- Cr2GeO5 [P-1, no. 2]: r2SCAN V/N 10.5 Å³/atom
- Cs6K20NaF27 [Fm-3m]: HSE06 V/N 20.9 Å³/atom
- AgO [P4/mbm, no. 127]: PBE V/N 14.3 Å³/atom [experiment: AgO (C2/c): volume 13.33 Å³/atom (diffraction)]
- PtScSi [P-62m, no. 189]: r2SCAN V/N 16.6 Å³/atom
- HgPt2S3 [P-3m1]: r2SCAN V/N 19.4 Å³/atom
- Ni2Ga3Sb2 [R-3m]: PBE V/N 20.5 Å³/atom
- Sn [I4/mmm, no. 139]: r2SCAN V/N 37.5 Å³/atom [experiment: Sn (I41/amd): volume 27.05 Å³/atom (diffraction)]
- CsKBe2V2O8 [P-3m1]: r²SCAN+rVV10 V/N 14.8 Å³/atom